r2SCAN meta-GGA predicts that Pd6CuAu (P4/mmm, tetragonal) has a net magnetic moment μ of 0.1 Bohr magnetons per atom. r2SCAN meta-GGA gives Ti2RhPt (C2/m, monoclinic) a net magnetic moment μ of 0.0 Bohr magnetons per atom. r2SCAN+rVV10 gives CePo2 (P4/nmm, tetragonal) a net magnetic moment μ of 0.0 Bohr magnetons per atom. When UAsTe (I4/mmm) is measured, the saturation moment per atom is 0.43 μB (magnetization). r2SCAN+rVV10 predicts that UAsTe (P4/nmm, tetragonal) has a net magnetic moment μ of 0.8 Bohr magnetons per atom. r2SCAN meta-GGA gives Hf2Cr4Ge5 (Ibam, orthorhombic) a net magnetic moment μ of 0.0 Bohr magnetons per atom. r2SCAN+rVV10 gives Rb2NiCrSe4 (Fddd) a net magnetic moment μ of 0.0 Bohr magnetons per atom. r2SCAN meta-GGA gives Fe3Rh4Si (I4/mmm, tetragonal) a net magnetic moment μ of 1.6 Bohr magnetons per atom. r2SCAN+U predicts that CsMnInF6 (Imma, orthorhombic) has a net magnetic moment μ of 0.0 Bohr magnetons per atom. r2SCAN meta-GGA gives CrFeP (Pnma, orthorhombic) a net magnetic moment μ of 0.0 Bohr magnetons per atom. r2SCAN+U+rVV10 predicts that Rb2NiAuBr6 (I4/mmm, tetragonal) has a net magnetic moment μ of 0.0 Bohr magnetons per atom. r2SCAN meta-GGA predicts that Hf4Co2In4Sn (P2/m) has a net magnetic moment μ of 0.0 Bohr magnetons per atom. r2SCAN meta-GGA gives V12WAl3 (Pmmm, orthorhombic) a net magnetic moment μ of 0.0 Bohr magnetons per atom.